compound  symmetry  system  method  remark  result  expt.
RbLiCu2Br6  I-4m2  at 1.5 GPa  DFT (PBEsol)  -  electronic DOS in a window of about ±0.2 eV centered on the Fermi energy 0.241 states/eV per atom  -
In₄AlGaSe₆  -  ultrathin sheet  HSE06@PBE  doubtful  valence band maximum below the vacuum level 6.4 eV  -
Al₄SbN₃  Cm  in the Al₄AsN₃ lattice  WC  -  calculated band-gap energy 0.0 eV  -
IrCoSi₄  P4/mmm  -  DFT (PBE)  -  electronic DOS in a window of about ±0.2 eV centered on the Fermi energy 0.351 states/eV per atom  -
HfTi₅N₆  P6̄m2  -  AM05  -  electronic DOS in a window of about ±0.4 eV centered on the Fermi energy 0.368 states/eV per atom  -
CoB (cobalt monoboride)  Pnma  -  DFT (PBE)  -  cell volume per atom 8 Å3/atom  volume = 7.86 Å³/atom (diffraction)
ScGaO₃  R3̄  -  DFT (r2SCAN)  -  heat of formation -2.9 eV per atom  -
SnSi7  Pm  +1.5% biaxial strain in the (100) plane, other dimensions held  PET-OMat-S (machine-learned potential)  -  strain energy E_s 5.912 meV/atom; average of the two in-plane principal stresses (tension taken as positive) 2.778 GPa  -
WSTe  R3m  +1.5% shear strain between [0001] and [1-100]  PBE+D3(BJ)  -  calculated smallest direct gap 1.651 eV  -
InGaO₃  R3̄  (0001) biaxial strain, ε = -2%  HSE06@PBE  -  calculated band-gap energy 3.2 eV  unstrained InGaO3 (β-Ga2O3 type, C2/m): band gap = 3.3 eV (approximate)
CaCu5-type lanthanum pentanickel  P6/mmm  -  DFT (PBEsol)  -  cell volume per atom 14 Å3/atom  volume = 14.46 Å³/atom (diffraction)
HfNbS₄  -  ultrathin sheet, ε_xx = +2.4%, other strain components zero, x ∥ shortest lattice vector  DFT (PBEsol)  -  electronic DOS in a window of about ±0.2 eV centered on the Fermi energy 0.400 states/eV per atom; strain energy E_s 5.051 meV/atom; in-plane uniaxial stress (+ tensile, − compressive) 2.064 N/m  -
MgZnO₂  Pmn2₁  -  PBE0@PBE  -  calculated smallest direct gap 4.175 eV  MgZnO2 (alloy, P63mc): band gap = 4.5 eV (film)
PbRu2ZrO6  P4/mmm  -  MACE-MPA-0 (machine-learned potential)  -  heat of formation -1.3 eV per atom  -
Zr₃CN₂  P3̄m1  (112̄0) biaxial strain, ε = +0.75%  rev-vdW-DF2  -  calculated band-gap energy 0.0 eV  -
ThCr2Si2-type Co₂TlS₂  I4/mmm  -  vdW-DF-cx  doubtful: it includes the strain energy of another functional's geometry  heat of formation -0.5 eV per atom  -
Nb₂WMoS₈  P3m1  (0001) biaxial strain, ε = +2%  DFT (LDA)  -  calculated band-gap energy 0.0 eV  -
rutile germanium dioxide  -  -  PBE+D3  -  modulus of rigidity (Hill average) 104.8 GPa; isotropic Young's modulus in the Voigt–Reuss–Hill (VRH) scheme 264.8 GPa; elastic stiffness constant C11 225.2 GPa; elastic stiffness constant C12 147.9 GPa; elastic stiffness constant C13 133.1 GPa  shear modulus = 150.9 GPa (rutile, 293 K, Hill average of single-crystal elastic constants, ultrasonic pulse), Young's modulus = 378 GPa (tetragonal, isotropic average), C11 = 337.2 GPa (rutile structure, 298 K), C12 = 188.2 GPa (rutile structure, 298 K), C13 = 187.4 GPa (rutile structure, 298 K)
Pb₂SSe  R3̄m  -  WC  -  calculated band-gap energy 0.2 eV  PbS0.5Se0.5 (alloy, Fm-3m): band gap = 0.33 eV (300 K)
PbNi₃SnS₂  R3̄m  -  SevenNet-l3i5 (machine-learned potential)  -  B_0 59 GPa  -
WPb₂  P6₂22  (0001) biaxial strain, ε = -2%  DFT (PBEsol)  -  cell volume per atom 21 Å3/atom  -
antifluorite lithium telluride  -  -  HSE06@PBE  -  calculated band-gap energy 3.2 eV  -
monoclinic zirconia  -  -  DFT (PBEsol)  -  cell volume per atom 12 Å3/atom  volume = 11.88 Å³/atom (diffraction)
K₂Be₂AsP  P6̄m2  -  DFT (PBEsol)  -  density ρ 2.622 g cm⁻³; average nearest-neighbor distance ⟨d_NN⟩ 2.578 angstrom; unit-cell edge length a 3.797 angstrom; unit cell dimension c 10.26 angstrom; mean P-site bond distance (CN = 3) 2.192 angstrom  -